DFT results

| crystal | space group | system | method | volume [Å3/atom] | measured |
|---|---|---|---|---|---|
| α-AuO2F6 | - | under 4 GPa pressure | rVV10 | 11.7 | AuO2F6 (P-1) at ambient pressure: volume = 13.06 Å³/atom (diffraction) |
| MgCd3O4 | Pmmm | - | r2SCAN | 12.2 | - |